Computed values

With r²SCAN+rVV10, we obtain for Cu3Hf3S8 (#166) a volume of 19.2 Å³ per atom.
Calculations on RhPSe (#61) with r²SCAN yield a volume of 16.8 Å³ per atom.
With r²SCAN, we obtain for LaCrSe3 (#62) a volume of 22.8 Å³ per atom.
With r²SCAN+U, we obtain for GeMoO4 (#109) a volume of 10.4 Å³ per atom.
Calculations on Zn2GeSiAs4 (#82) with r²SCAN yield a volume of 22.0 Å³ per atom.
Calculations on defect chalcopyrite ZnIn2Te4 with r²SCAN+rVV10 yield a volume of 33.4 Å³ per atom.
When Ba2NiMoO6 (Fm-3m) is measured, the volume is 13.03 Å³/atom (diffraction). Calculations on double perovskite Ba2NiMoO6 (#225) with r²SCAN yield a volume of 13.0 Å³ per atom.
In experiments on AgGaSe2 (I-42d), the volume is 24.26 Å³/atom (diffraction). With r²SCAN+rVV10, we obtain for chalcopyrite AgGaSe2 (I-42d) a volume of 24.5 Å³ per atom.
With r²SCAN+rVV10, we obtain for Ba2Pd(AsO4)2 (#12) a volume of 17.2 Å³ per atom.
Calculations on Ca13Al14 (#12) with r²SCAN+rVV10 yield a volume of 25.6 Å³ per atom.
Calculations on TlAgHgSe3 (#8) with r²SCAN+rVV10 yield a volume of 28.8 Å³ per atom.
With vdW-DF-cx, we obtain for Sb3Se4 (#12) a volume of 26.9 Å³ per atom.